Benchmark for C6H8Br2HgN2 (P-1)

Volume. Calculations give 12.27 Å³/atom with r2SCAN+rVV10. In the lab it is 12.79 Å³/atom (100 K, diffraction).